Calculated properties

| crystal | space group | system | theory | remark | result | experiment |
|---|---|---|---|---|---|---|
| Rb2SnClI5 | I4mm | at 2 GPa | RPBE | - | theoretical band gap 0.00 eV | - |
| SnTiS$_4$ | P3m1 | - | PBE+D3(BJ) | - | electron effective mass 0.77 electron masses | - |
| Ga$_5$P$_3$As$_2$ | R3m | - | PBE | - | transverse speed of sound in a polycrystal 3.234 km/s; elastic Debye temperature 380.7 K | - |
| GeSn$_3$C$_4$ | Pmm2 | - | rev-vdW-DF2 | - | formation energy 0.73 eV per atom | - |
| W$_3$Hf$_5$Si$_6$Ge$_2$ | Pmm2 | on the lattice of W3Ti5Si6Ge2 | LDA | - | density of states within about 0.4 eV of the Fermi level 0.394 states/eV per atom | - |
| LaAuO2 | P-6m2 | - | RPBE | doubtful: it includes the strain energy of another functional's geometry | formation energy -1.60 eV per atom | - |
| TiSO$_5$ | Pnma | +1.5% shear strain between [100] and [001] | LDA | doubtful | hole mass (harmonic mean over directions) 1.533 m_e | - |
| VSnS$_2$Se$_2$ | - | 2D sheet | r²SCAN+rVV10 | - | density of states within about 0.2 eV of the Fermi level 0.416 states/eV per atom; spin polarisation near the Fermi level 63.14 %; largest spin moment on one atom 1.296 μB | - |
| CoNiSi | P6$_3$/mmc | - | LDA | - | density of states at the Fermi level 0.822 states/eV per atom; largest spin moment on one atom 0.000 μB | - |
| Eu$_2$HgIn | Fm-3m | - | r2SCAN | doubtful | density of states within about 0.2 eV of the Fermi level 1.453 states/eV per atom; spin polarisation near the Fermi level 56.89 % | - |
| Al$_3$NP$_2$ | P3m1 | +1.5% biaxial strain in the (0001) plane | SevenNet-l3i5+D3(BJ) (machine-learned potential) | - | lowest optical phonon at the zone centre (negative if imaginary) 83.29 cm⁻¹ | - |
| TiGe | F-43m | - | RPBE | - | theoretical band gap 0.33 eV | - |
| LuNbSe4 | - | sheet, -0.75% uniaxial strain in its plane, at right angles to a shortest lattice vector | PBE | - | lattice constant a 3.712 Å; lattice constant b 6.583 Å; mean distance to the nearest neighbour 2.635 Å; height between the outermost atoms 3.230 Å; shortest distance from Se to its first shell of neighbours 2.591 Å; longest distance from Se to its first shell of neighbours 2.781 Å | - |
| Hf$_2$S$_3$Se | - | 2D sheet | r²SCAN+SOC | - | ionization energy 6.32 eV | - |
| Fe7Sn4 | P-6m2 | - | PET-OMat-S (machine-learned potential) | - | volume 15.7 Å³ per atom | - |
| Sn$_2$GeSi | Pm | - | WC | - | volume 28.1 Å³ per atom | - |
| YScO$_3$ | P2/m | - | PBE | - | density 4.785 g/cm³; mean distance to the nearest neighbour 2.150 Å; lattice constant a 5.802 Å; lattice constant b 3.587 Å; lattice constant c 6.067 Å; β of the conventional cell 91.57 ° | YScO3 (perovskite, Pnma): density 4.931 g/cm³ (from unit-cell volume) |
| chalcopyrite ZnGeP2 | I-42d | +1% uniaxial strain along [001] | WC | - | hole mass (harmonic mean over directions) 0.183 m_e; energy relative to the unstrained cell 0.556 meV/atom; uniaxial stress, positive in tension 0.929 GPa | unstrained ZnGeP2 (I-42d): hole mass 0.5 m_e (260 to 430 K, transport) |
| In$_6$PAs$_3$Sb$_2$ | P3m1 | -2.4% biaxial strain in the (0001) plane | r2SCAN | - | volume 23.7 Å³ per atom | - |
| SnSi$_3$C$_4$ | Amm2 | +1.5% uniaxial strain along [001] | revPBE | - | volume 12.1 Å³ per atom | - |
| Si3Sn | P-4m2 | +0.8% biaxial strain in the (001) plane | HSE06@PBE | - | theoretical band gap 0.86 eV | - |
| C | R-3m | -1.6% biaxial strain in the (0001) plane | GFN1-xTB (tight binding) | - | volume 8.4 Å³ per atom | unstrained C (Fd-3m): volume 5.67 Å³/atom (293 K, diffraction) |
| InGaSb2 | R-3m | - | PBE | - | elastic Debye temperature 159.8 K | - |
| MgInAlO$_4$ | R3m | +1% uniaxial strain along [1-100] | PBEsol | without LO-TO splitting | highest zone-center phonon 703 cm⁻¹ | - |